| Crystal | Symmetry | Method | Total (electronic + ionic) dielectric constant | measured |
|---|---|---|---|---|
| BaNd2ZnO5 | I4/mcm | r²SCANh | 23.3 | static permittivity = 22.6 (ceramic, at 8.9 GHz) |
| brucite Mg(OH)2 | P-3m1 | LDA | 9.8 | static permittivity = 7 (powder) |
| zabuyelite (Li2CO3) | C2/c | BLYP | 5.5 | static permittivity = 4.9 (291 K, at 0.2 MHz) |
| perovskite KZnF3 | - | r²SCAN+rVV10 | 8.0 | static permittivity = 8.6 (single crystal, infrared reflectivity at room temperature) |
| scheelite-type KIO4 | - | PBE0 | 5.8 | static permittivity = 5.09 (scheelite structure, polycrystal, 298 K) |
| alpha-Na2MoO4 | - | r²SCAN+rVV10 | 5.7 | static permittivity = 4.1 (α, ceramic, at 13.394 GHz, sintered at 660 °C) |
| rock-salt AgBr | Fm-3m | revPBE+D3 | 11.9 | static permittivity = 13.1 (rock-salt, at 1 MHz) |
| double perovskite Ca2InNbO6 | - | r²SCAN0 | 24.9 | Ca(In0.5Nb0.5)O3 (alloy, perovskite): static permittivity = 30 (ceramic, microwave frequency) |